Computed values

| crystal | symmetry | system | experiment | functional | remark | result |
|---|---|---|---|---|---|---|
| SnSi2Ge3 | I-4m2 | +1% biaxial strain in the (001) plane | - | PBE | - | energy relative to the unstrained cell 1.739 meV/atom; mean in-plane stress, positive in tension 1.126 GPa |
| Ba3Ti3O8 | C2/m | - | - | PBE | - | shortest distance from O to its first shell of neighbours 1.895 Å; longest distance from O to its first shell of neighbours 2.053 Å |
| RbYOSe | Pmm2 | in the unit cell of RbLaOSe | - | MACE-MPA-0 (machine-learned potential) | - | shear modulus (Hill average) 14.10 GPa; Young's modulus (Hill average) 35.61 GPa; Poisson's ratio (Hill average) 0.263; longitudinal speed of sound in a polycrystal 3.598 km/s; transverse speed of sound in a polycrystal 2.041 km/s; elastic Debye temperature 210.6 K |
| Ba2CaTi3O9 | Cmm2 | - | - | rigid-ion Morse (force field) | doubtful | shear modulus (Hill average) 88.71 GPa; Young's modulus (Hill average) 225.9 GPa; Poisson's ratio (Hill average) 0.274; longitudinal speed of sound in a polycrystal 7.262 km/s; transverse speed of sound in a polycrystal 4.054 km/s; elastic Debye temperature 581.3 K |
| Ge2SiN4 | Cc | external pressure of 16 GPa | - | PBE+D3(BJ) | doubtful | hole mass (harmonic mean over directions) 1.287 m_e |
| CdNiCl4 | C2/m | under uniaxial strain of +2.4% in the [010] direction, other dimensions fixed | - | LDA+U | - | net moment 0.33 μB/atom |
| VNb2CN2 | I4mm | - | - | r2SCAN | - | density of states within about 0.2 eV of the Fermi level 0.478 states/eV per atom; spin polarisation near the Fermi level 39.72 %; largest spin moment on one atom 1.784 μB |
| ordered Ge0.5Si0.5CrTe3 | R3 | +2.25% [1-100]/[11-20] shear strain | - | rVV10 | - | net moment 0.60 μB/atom |
| VWSi4 | C2/m | - | - | r2SCAN | - | lattice constant a 8.395 Å; lattice constant b 3.176 Å; lattice constant c 6.319 Å; density 7.384 g/cm³; mean distance to the nearest neighbour 2.560 Å; β of the conventional cell 112.1 ° |
| beta-quartz silica | - | +3.6% [0001]/[11-20] shear strain | - | PBEsol | doubtful | hole mass (harmonic mean over directions) 2.304 m_e |
| ordered ZnS0.5Se0.5 | P-4m2 | ε_biax = +1% in the (001) plane | - | LDA | - | energy relative to the unstrained cell 0.948 meV/atom; mean in-plane stress, positive in tension 0.914 GPa |
| PbSi4C5 | R3m | ε_biax = +1.2% in the (0001) plane | - | PBE | - | strain normal to the (0001) plane -0.270 % |
| Sr2TiMoO6 | Fm-3m | - | - | PBEsol | - | energy of formation -2.88 eV/atom |
| gallium(II) sulfide | - | freestanding sheet | - | PBE | - | electron affinity 3.86 eV |
| ZrTi3Se8 | P-4m2 | - | - | PBEsol | - | energy of formation -0.99 eV/atom |
| K2AuAlI6 | P4/mmm | - | - | PBE | - | volume 39.5 Å³/atom |
| CdPTe3 | C2/m | -4.5% biaxial strain in the (001) plane | - | PBE+D3(BJ) | doubtful | energy relative to the unstrained cell 31.58 meV/atom |
| CsKWF6 | F-43m | - | - | CHGNet 0.3.0 (machine-learned potential) | without LO-TO splitting | top optical phonon 537 cm-1 |
| Nb2AgCu | P4mm | - | - | PBE | doubtful: it includes the strain energy of another functional's geometry | energy of formation 0.21 eV/atom |
| ordered Mg0.5Zn0.5GeO2 | Pm | - | - | LDA | - | mean electron mass 0.92 m_e |
| Gd2MnIn2Ga6 | P4/mmm | - | - | PBE+U | - | net moment 1.08 μB/atom |
| ScGaO3 | R32 | - | - | PBE | - | volume 11.0 Å³/atom |
| AuZn3 | Pm-3m | - | AuZn3 (Pm-3n): volume = 15.43 Å³/atom (diffraction) | PBEsol | - | volume 14.6 Å³/atom |
| Sn2PbSi | P-4m2 | - | - | PET-MAD-S 1.6 (machine-learned potential) | - | bulk modulus 45 GPa |
| PbSrTi2O6 | P4mm | uniaxial strain ∥ [110]: +3% | - | PBEsol | - | calculated smallest direct gap 2.200 eV |
| ordered KTa0.5Nb0.5O3 | Fm-3m | - | - | r2SCAN | doubtful: it includes the strain energy of another functional's geometry | energy of formation -2.88 eV/atom |
| MnFe2Pd4Ni5 | P4mm | ε_biax = -3.6% in the (110) plane | - | PBEsol | - | volume 11.8 Å³/atom |
| elpasolite CLLC | - | +2.25% [001]/[110] shear strain | - | PBEsol | - | mean distance to the nearest neighbour 2.802 Å; shortest distance from La to its first shell of neighbours 2.741 Å; longest distance from La to its first shell of neighbours 2.741 Å |
| ordered Ga0.25Al0.75N | Pmm2 | - | - | r2SCAN | without LO-TO splitting | top optical phonon 766 cm-1 |
| ordered AlAs0.25Sb0.75 | I-42m | ε_biax = -2.4% in the (001) plane | - | SCAN | - | volume 26.9 Å³/atom |
| zinc telluride | P63/mmc | in the unit cell of MnTe | - | PBE | - | density of states within about 0.2 eV of the Fermi level 0.277 states/eV per atom; mean Fermi velocity 4.996 10⁵ m/s |
| CuAu-ordered In0.5Ga0.5Sb | P-4m2 | - | - | PET-OMat-S (machine-learned potential) | - | lowest optical phonon at the zone centre (negative if imaginary) 41.23 cm⁻¹ |